Computed values

TaMo3S5Se3 (P3m1) (+3% biaxial strain in the (0001) plane, other dimensions held) was studied in r²SCAN+D3(BJ) (remark: doubtful), where its magnetic moment equals 0.06 μB per atom.

Within GLLB-SC, orthorhombic GeO8Si3 (No. 47) is found to have an effective mass of electrons of 0.48 m₀.

fluorite-type LaH2 (Fm-3m) (+1.5% uniaxial strain along [001]) was studied in PBE+D3(BJ), where its density of states within about 0.2 eV of the Fermi energy equals 0.319 states/eV per atom, its Fermi velocity averaged over the Fermi surface equals 5.064 10⁵ m/s, its elastic strain energy equals 0.535 meV atom⁻¹ and its σ (uniaxial, tension positive) equals 0.831 GPa.

Within r2SCAN, CaPd2P2 (I4/mmm) (remark: without LO-TO splitting) is found to have a maximum zone-center phonon frequency (no LO-TO splitting) of 452 cm^-1.

Within MACE-MPA-0 (machine-learned potential), orthorhombic GeMn5NiSn (No. 38) (uniaxially strained by -1.5% along [001], zero transverse strain) is found to have an elastic strain energy of 1.608 meV atom⁻¹ and a σ (uniaxial, tension positive) of -2.592 GPa.

Within PBEsol, trigonal AsO6PbSb (No. 163) is found to have an effective mass of electrons of 0.36 m₀.

Within rSCAN, trigonal MoSe4W (No. 164) (ε_[11-20] = +2.4%, uniaxial) is found to have a calculated minimum direct band gap of 1.288 eV. Experimentally, unstrained MoSe4W (alloy, P63/mmc) has a smallest direct gap of 1.6 eV (80 K, reflectance).

rhombohedral AlO3Sc (No. 155) (ε_[0001] = +1%, uniaxial) was studied in PBEsol, where its cell parameter a equals 5.052 Å, its unit-cell edge length c equals 13.70 Å, its theoretical density equals 3.946 g/cm3, its average distance from each atom to its closest neighbor equals 1.959 Å, its minimum first-shell distance around Sc equals 2.011 Å and its longest Sc bond length in the first coordination shell equals 2.196 Å. In the lab, unstrained AlO3Sc (perovskite, Pnma) shows a density of 4.28 g/cm³.